First-principles data

Calculations on orthoferrite TmFeO3 with DFT-HSE06 (remark: 4f levels left out) yield a calculated min. direct gap of 3.67 eV.
With r2SCAN+U, we obtain for V5F12 in P2 an E_compound − E_competing phases of 23 meV/atom.
With DFT-r2SCAN, we obtain for La3Mn2Si2H5 in I4/mmm, #139 a D_calc of 5.35 g/cm³, an E_coh of 3.96 eV/atom and a D(EF) of 0.018 per eV per atom.
With r2SCAN+U, we obtain for Ca4Mn2RuO9 in R3, #146 a maximum local moment m_max of 4.09 Bohr magnetons, a volume magnetization μ0M of 0.00 T and a FM stabilisation energy against the most favourable competing order of -64 meV per magnetic atom.
With DFT-r2SCAN, we obtain for LiScHfS3 in P3m1, #156 a calculated electronic band gap of 0.00 eV.
When MgCuAl2 (Cmcm) is measured, the volume is 16.55 Å³/atom (diffraction) and the formation enthalpy is -63.22 kJ/mol. With DFT (LDA), we obtain for S phase (MgCuAl2) (compare: elements) a DFT-LDA atomic volume of 15.66 Å^3/atom and a formation energy in the local density approximation of -0.202 eV/atom.
Calculations on Rb2ScInF6 in Fm-3m with DFT-HSE06 yield a calculated min. direct gap of 4.77 eV.
Calculations on BC6 in R-3m with DFT-r2SCAN yield a formation energy per atom of 0.22 eV/atom.
Calculations on Al3(BO3)2F3 in R32 with DFT-r2SCAN yield a D_calc of 3.55 g/cm³, an E_compound − E_competing phases of 120 meV/atom and an E_coh of 6.19 eV/atom.
Calculations on UTaB4 in Cmmm, #65 with DFT-PBE yield a net spin moment of 0.00 μ_B/atom.
With DFT-PBE, we obtain for Heusler Co2FeIn in Fm-3m, #225 a net spin moment of 1.29 μ_B/atom.
With PBEsol+U+V, we obtain for Cs2AgF6 in I4/mmm (element: Ag) a mean U_LR of 5.05 eV, a mean linear-response V (metal–ligand) of 1.30 eV and a d character of the VBM (PBEsol+U+V) of 21 %.
With r2SCAN+rVV10, we obtain for CuMgO2 in P4/mmm, #123 a D_calc of 5.03 g/cm³ and an E_coh of 4.51 eV/atom.
Calculations on RbNbBr3 in P63/mmc with DFT-r2SCAN yield a formation energy per atom of -1.35 eV/atom.
With DFT-r2SCAN, we obtain for LiCaAgC4 in Cm, #8 a formation energy per atom of 0.22 eV/atom.
Calculations on (C2H3N)2(Br2) in C2/m, #12 with r2SCAN+rVV10 yield a D_calc of 2.18 g/cm³, an E_compound − E_competing phases of 388 meV/atom and an E_coh of 4.10 eV/atom.
With DFT-r2SCAN, we obtain for TiNiAl in P-62m a volume of 13.9 Å^3/atom.
With DFT-r2SCAN, we obtain for BaAc2Si2O8 in R-3m, #166 (remark: without LO-TO splitting) a highest optical phonon frequency at Γ of 895 1/cm.
Calculations on NaTeF5 in Pnma, #62 with DFT-r2SCAN yield a net spin moment of 0.00 μ_B/atom.
Calculations on LuGe in Pnma, #62 with DFT-r2SCAN yield a formation energy per atom of -0.87 eV/atom.
With r2SCAN+rVV10, we obtain for CsPtAlO4 in Pmmn, #59 a calculated min. direct gap of 2.34 eV.
With r2SCAN+rVV10, we obtain for Y2ScH3Te3 in P63/mmc a G-modulus of 57 GPa and an elastic modulus of 137 GPa.
With DFT-r2SCAN, we obtain for Ag2RuTaO6 in R-3, #148 a formation energy per atom of -1.47 eV/atom.
Calculations on Pd6Tl2B in Fm-3m, #225 with DFT-r2SCAN yield a volume of 15.7 Å^3/atom.
With r2SCANh, we obtain for LuCd2NbO6 in R3, #146 a net spin moment of 0.00 μ_B/atom.
Calculations on NaScP2Se6 in P-31c, #163 with G₀W₀@r2SCAN yield a calculated difference between the direct and fundamental G0W0 band gaps without excitonic effects of 0.01 eV.
Calculations on ZrHgAs2 in P-4m2, #115 with DFT-r2SCAN yield a formation energy per atom of -0.31 eV/atom.
With DFT-r2SCAN, we obtain for K2Mo3Se3 in P-6m2 a formation energy per atom of -0.79 eV/atom.
With DFT-r2SCAN, we obtain for ZrTa2V6 in I41/amd, #141 a D_calc of 9.10 g/cm³, an E_compound − E_competing phases of 59 meV/atom, an E_coh of 5.55 eV/atom and a D(EF) of 1.73 per eV per atom.
Calculations on CsSrRu4As4 in P4/mmm, #123 with r2SCAN+rVV10 yield an E_compound − E_competing phases of -7 meV/atom and a D(EF) of 0.38 per eV per atom.
With DFT-r2SCAN, we obtain for GdScB4C4 in P4/m, #83 a volume of 9.8 Å^3/atom.
With r2SCAN+rVV10, we obtain for RbTiPS5 in C2/m, #12 a D_calc of 2.64 g/cm³, an E_compound − E_competing phases of -20 meV/atom and an E_coh of 4.19 eV/atom.